Simulation summary

* tetragonal GeSi<sub>11</sub> (P-4m2, #115): DFT (PBE) a-axis length 3.883 Å, lattice parameter c 16.45 Å, calculated density 2.554 g/cc, average distance from each atom to its closest neighbor 2.373 Å, shortest Si nearest-neighbour distance 2.368 Å, distance from silicon to the furthest atom in its first coordination sphere 2.406 Å
* ScIn2AlO6 (R3): DFT (PBEsol) a-axis length 5.276 Å, lattice parameter c 14.06 Å, calculated density 5.845 g/cc, average distance from each atom to its closest neighbor 1.990 Å, shortest O nearest-neighbour distance 1.918 Å, distance from oxygen to the furthest atom in its first coordination sphere 2.276 Å
* trigonal NbMoN<sub>2</sub> (P-3m1, #164), +3% uniaxial strain along [0001]: DFT (PBE) a-axis length 2.877 Å, lattice parameter c 5.940 Å, calculated density 8.460 g/cc, average distance from each atom to its closest neighbor 2.218 Å, shortest Nb nearest-neighbour distance 2.248 Å, distance from niobium to the furthest atom in its first coordination sphere 2.248 Å
* orthorhombic La<sub>2</sub>Co<sub>3</sub> (Cmce, #64), +1% uniaxial strain along [100]: DFT (PBE) a-axis length 4.816 Å, b 10.34 Å, lattice parameter c 7.711 Å, calculated density 7.864 g/cc, average distance from each atom to its closest neighbor 2.631 Å, shortest Co nearest-neighbour distance 2.408 Å; vs lab value: La2Co3 (Cmce): a = 4.853, b = 10.35, c = 7.801 Å (diffraction, on the paper's own axes)
* RbKSn2O3 (R-3m): DFT (PBEsol) a-axis length 6.095 Å, lattice parameter c 14.37 Å, calculated density 4.419 g/cc, average distance from each atom to its closest neighbor 2.327 Å, shortest O nearest-neighbour distance 2.054 Å, distance from oxygen to the furthest atom in its first coordination sphere 2.054 Å
* tetragonal copper(I) gallium oxide (P4mm, #99): PBE+D3(BJ) a-axis length 3.935 Å, calculated density 5.568 g/cc, average distance from each atom to its closest neighbor 1.996 Å; vs lab value: CuGaO2 (R-3m): density = 6.034 g/cm³ (X-ray)
* InS (I4/mcm), +0.75% uniaxial strain along [001]: DFT (PBE) a-axis length 7.927 Å, lattice parameter c 6.722 Å, calculated density 4.619 g/cc, average distance from each atom to its closest neighbor 2.727 Å, shortest S nearest-neighbour distance 2.516 Å, distance from sulfur to the furthest atom in its first coordination sphere 2.516 Å; vs lab value: unstrained InS (Pnnm): density = 5.18 g/cm³
* half-Heusler TiPtGe: DFT (PBEsol) a-axis length 5.920 Å, calculated density 10.10 g/cc, average distance from each atom to its closest neighbor 2.563 Å, shortest Pt nearest-neighbour distance 2.563 Å, distance from platinum to the furthest atom in its first coordination sphere 2.563 Å; vs lab value: a = 5.935 Å (powder, diffraction)
* orthorhombic Ti<sub>2</sub>TaWAl<sub>8</sub> (Imm2, #44), +0.75% uniaxial strain along [100]: DFT (PBEsol) a-axis length 3.913 Å, b 7.859 Å, lattice parameter c 12.08 Å, calculated density 6.044 g/cc, average distance from each atom to its closest neighbor 2.680 Å, shortest Ta nearest-neighbour distance 2.708 Å
* monoclinic Ag<sub>2</sub>CoSn (Pm, #6), spins ferromagnetic: DFT (PBEsol) a-axis length 4.928 Å, b 4.578 Å, lattice parameter c 5.810 Å, calculated density 9.968 g/cc, average distance from each atom to its closest neighbor 2.643 Å, β (conventional cell) 90.48 deg
* dwornikite (H<sub>2</sub>NiSO<sub>5</sub>), +1% uniaxial strain along [001]: DFT (PBE) a-axis length 6.755 Å, b 7.788 Å, lattice parameter c 7.567 Å, calculated density 3.221 g/cc, average distance from each atom to its closest neighbor 1.392 Å, shortest S nearest-neighbour distance 1.479 Å; vs lab value: H2NiSO5 (monoclinic kieserite type (alpha), C2/c): a = 6.829, b = 7.605, c = 7.463 Å (single crystal, 293 K, C2/c setting, single-crystal XRD, on the paper's own axes); unstrained H2NiSO5 (monoclinic, C2/c): density = 3.357 g/cm³ (293 K, X-ray density, powder X-ray diffraction)
* cubic disilver oxide: DFT (PBEsol) a-axis length 4.704 Å, calculated density 7.396 g/cc, average distance from each atom to its closest neighbor 2.037 Å, shortest O nearest-neighbour distance 2.037 Å, distance from oxygen to the furthest atom in its first coordination sphere 2.037 Å; vs lab value: a = 4.74 Å (C3 (cuprite type), diffraction), density = 7.22 g/cm³ (cubic, 298 K)